Se1 Te1 (C2, No. 5) / DFT (LDA) / ΔE<sub>mix</sub> vs. P3121 Te and P3121 Se: -16.99 meV per atom
CdMnTe2 (Cmmm), Bi substituting for Te (next to 4 Cd and 2 Mn), 1 in 16 / DFT-PBE / computed energy gap between occupied and unoccupied states: 0.000 eV
cubic perovskite SrNbO<sub>3</sub> (Pm-3m, No. 221) / DFT-PBE / volume: 13.4 Å³ per atom; vs measured: SrNbO3 (Pnma): volume 13.07 Å³/atom (diffraction)
ordered AlAs<sub>0.5</sub>Sb<sub>0.5</sub> (R3m, No. 160), V<sub>Sb</sub><sup>0</sup> defect, vs. pure elements, 28 atoms/cell / DFT-PBEsol / defect formation enthalpy ΔH<sub>f</sub>: 2.86 eV
niobium disulfide (NbS<sub>2</sub>), V<sub>S</sub><sup>0</sup> defect in a sheet, 36-atom simulation cell / DFT-PBE / thickness d from the bottommost to the topmost atom: 3.187 Å / average nearest-neighbor outward relaxation at the defect site: 0.252 Å / maximum atomic displacement in the host lattice: 0.617 Å
Au1 Cu1 Sn2 (Imm2, No. 44) / PET-OMat-S (machine-learned potential) / lowest optical-branch frequency at the BZ center (negative for an imaginary mode): 39.50 1/cm
rock-salt ZrN (Fm-3m) / rev-vdW-DF2 / computed E<sub>gap</sub>: 0.00 eV; vs measured: band gap 0 eV (NaCl type, a metal, no gap)
SrAgNiAs2 (I-4m2), (100) surface, 8.5 Å film / DFT-r2SCAN (remark: doubtful: it includes the strain energy of another functional's geometry) / surface energy per unit area: 0.74 J/m²
Fe4 Gd1 Sc1 (F-43m, No. 216), V<sub>Gd</sub><sup>0</sup> defect, vs. pure elements, 24 atoms/cell / DFT-PBEsol (remark: not the ground state) / defect formation enthalpy ΔH<sub>f</sub>: 2.82 eV
gallium nitride (GaN) / GLLB-SC / computed smallest valence-to-conduction band gap at the same k-point: 3.216 eV; vs measured: band gap 3.36 eV (hexagonal, 300 K)
MoSTe (R3m) / PBE+D3(BJ) / formation enthalpy: -0.60 eV atom⁻¹
C4 Nb1 Zr3 (R-3m, No. 166), (11-20) facet, 8.2 Å thick layer / DFT-PBE / workfunction: 3.43 eV
Sc2AlN3 (C2/m), (100) surface, 13.8 Å film / DFT-r2SCAN (remark: doubtful: it includes the strain energy of another functional's geometry) / surface energy per unit area: 3.14 J/m²
Ni2 Pt1 (Immm, No. 71) / DFT-PBE / unit-cell parameter a: 2.669 Å / b: 3.619 Å / c-axis lattice parameter: 7.843 Å / density ρ: 13.70 g/cm3 / mean NN distance: 2.578 Å / min. internuclear distance: 2.573 Å
ordered Al<sub>0.5</sub>In<sub>0.25</sub>Ga<sub>0.25</sub>Te (I222, No. 23) / PET-MAD-S 1.6 (machine-learned potential) (remark: doubtful: the cell and its end members may not have kept one structure) / ΔH<sub>mix</sub> relative to In<sub>3</sub>GaTe<sub>4</sub> (I-42m) and Al<sub>3</sub>GaTe<sub>4</sub> (I-42m): -59.30 meV per atom
In (Im-3m), Pb substituting for In, 1 in 32 / DFT-r2SCAN / unit-cell parameter a: 3.775 Å / average nearest-neighbor distance at the 8-coordinate dopant site: 3.348 Å / volume change per atom: 0.795 %